Computed values

1. Fe$_{3}$CoMn$_{2}$ in C2/m, #12, +1.6% biaxial strain parallel to (001), zero out-of-plane strain: HSE06 calculated band gap 0.00 eV
2. brannerite-type ZnV2O6 in C2/m, +1.5% biaxial strain in the (010) plane: r2SCAN calculated band gap 2.54 eV [expt.: unstrained ZnV2O6 (C2/m): band gap = 2.09 eV (powder, diffuse reflectance)]
3. InAlAs$_{2}$ in P3m1, #156: r2SCAN calculated band gap 1.08 eV
4. 3R-gallium monoselenide, uniaxial [1$\bar{1}$00] strain of +2.4%, laterally clamped: HSE06+D3 calculated band gap 1.63 eV [expt.: unstrained GaSe (R3m): band gap = 2.0 eV]
5. C$_{20}$H$_{20}$S$_{2}$ in P$\bar{1}$, #2, under 1 GPa: LDA calculated band gap 2.65 eV
6. Na3Mn2BiO6 in C2, +0.75% biaxial strain in the (001) plane: EV93 calculated band gap 1.17 eV
7. Rn in P63/mmc: vdW-DF3-opt2 calculated band gap 4.67 eV
8. Nb$_{2}$Ni$_{5}$Pd$_{5}$ in Pmmm, #47: MS2 calculated band gap 0.00 eV
9. Ga$_{2}$GeN in P6$_{3}$/mmc, #194: r2SCAN calculated band gap 0.00 eV
10. CCl2F2 in Fdd2, at 2 GPa: GLLB-SC calculated band gap 8.90 eV
11. Zr$_{3}$Bi$_{2}$As in Cmcm, #63: HSEsol calculated band gap 0.00 eV
12. MgTi$_{2}$Pt$_{9}$ in P4/mmm, #123: HISS calculated band gap 0.00 eV